HSE06 run on aluminum indium nitride Al5InN6 (No. 12) finished: calculated E_gap = 4.59 eV
HSE06 run on SnGeBi4S8 (No. 12), two-dimensional structure, 1L finished: calculated E_gap = 1.19 eV
optB88-vdW run on K4Bi2O5 (Amm2) finished: calculated E_gap = 0.00 eV
PBE run on PtNiGeSi, (110) film, about 7 Å thick ({110} on the underlying tetragonal axes), with Ti for the outermost Ge finished: calculated E_gap = 0.00 eV
HSE06@PBE run on tantalum oxide Ta2O5 (No. 59), (010) facet, 13.0 Å thick film finished: calculated E_gap = 2.79 eV; vs experiment: bulk Ta2O5 (phase not stated): band gap = 4.0 eV
r2SCAN+rVV10 run on SbGaSe2Te (No. 12) (remark: doubtful: the cells may differ in a second way, such as a distortion that only some of them made, so their differences needn't come from the stated change) finished: calculated E_gap = 0.00 eV
LDA run on PbBr2 (Cmce) (remark: doubtful: a label or description may not fit the structure that was computed) finished: calculated E_gap = 2.25 eV; vs experiment: PbBr2 (Pnma): band gap = 4.23 eV (from exciton spectrum)
HSE06 run on As2Se3 (No. 12), two-dimensional structure, 3-layer finished: calculated E_gap = 1.15 eV; vs experiment: bulk As2Se3 (amorphous): optical gap = 1.73 eV (300 K, bulk glass)
PBEsol+D3 run on calcium cadmium fluoride CaCdF4 (No. 59), (100) facet, 3.9 Å thick film finished: calculated E_gap = 4.25 eV
PBE run on Al4P3As (Cm), (010) surface, 7.8 Å film finished: calculated E_gap = 1.32 eV
HSE06@PBE run on magnesium zinc fluoride MgZnF4 (No. 113), (100) facet, 9.5 Å thick film finished: calculated E_gap = 6.91 eV
PBE run on stannite Cu2ZnGeS4 (No. 121) finished: calculated E_gap = 0.45 eV; vs experiment: band gap = 2.25 eV (stannite, 300 K, direct)
PBE0@PBE run on cotunnite-type ZrO2 (Pnma), (001) surface, 9.7 Å film finished: calculated E_gap = 6.12 eV; vs experiment: bulk ZrO2 (phase not stated): band gap = 5.8 eV (indirect)
r2SCAN+D3(BJ) run on SnHgSe2 (Cm), sheet, 3 layers finished: calculated E_gap = 0.89 eV
PBEsol run on Ti, (10-10) thin film, t ≈ 14 Å, outermost Ti atoms replaced with Nb finished: calculated E_gap = 0.00 eV
r2SCAN run on In2SeS (No. 160) finished: calculated E_gap = 0.89 eV
WC run on SiGe2N4 (No. 122) finished: calculated E_gap = 2.28 eV
PBEsol run on zirconium tin sulfide ZrSnS4 (No. 10), two-dimensional structure, 4-layer finished: calculated E_gap = 0.00 eV
r2SCAN run on indium aluminum phosphide InAl4P5 (No. 8) finished: calculated E_gap = 1.40 eV
r2SCAN run on Janus PtSSe (P3m1), sheet, 2 layers finished: calculated E_gap = 0.47 eV
PBE+rVV10L run on 1T-SnSSe, two-dimensional structure, 1L finished: calculated E_gap = 0.91 eV; vs experiment: SnSSe (alloy, P-3m1): band gap = 1.59 eV (nanostructure, diffuse reflectance)
PBE+D3(BJ) run on BiSb3Te6 (Cm), sheet, 2 layers finished: calculated E_gap = 0.43 eV; vs experiment: bulk BiSb3Te6 (alloy, R-3m): band gap = 0.17 eV (FTIR absorption edge)
HSE06@PBE run on 2H-MoTe2 finished: calculated E_gap = 1.06 eV; vs experiment: band gap = 1.0 eV (2H)
GLLB-SC run on SnGeN2 (Ima2), (010) surface, 11.5 Å film finished: calculated E_gap = 1.14 eV
PBEsol run on Tl2TiF6 (P-3m1) finished: calculated E_gap = 3.69 eV
HSEsol run on SiGe (No. 164), (11-20) facet, slab thickness 9.9 Å, H-passivated finished: calculated E_gap = 1.71 eV; vs experiment: Si0.5Ge0.5 (alloy, amorphous): optical gap = 1.43 eV (film, hydrogenated a-Si,Ge:H, about 50 at.% Ge, magnetron sputtered, Tauc plot)
vdW-DF2 run on La3Sc2GaTe9 (P31m) finished: calculated E_gap = 0.58 eV
PBEsol run on Cd2AsCl (No. 156), (11-20) facet, 6.6 Å thick film finished: calculated E_gap = 0.99 eV
HSE06@PBE run on Si3GeSn2 (No. 44), (010) facet, slab thickness 8.3 Å, H-passivated finished: calculated E_gap = 1.32 eV
PBE run on ZrTa4C5 (Immm), (010) surface, 4.5 Å film finished: calculated E_gap = 0.00 eV
LDA run on tantalum niobium nitride TaNbN2, (010) thin film, with a thickness of about 12 Å, orientation given in the ordered crystal's own axes finished: calculated E_gap = 0.00 eV
HSE06@PBE run on Sr2OS (No. 166) finished: calculated E_gap = 3.64 eV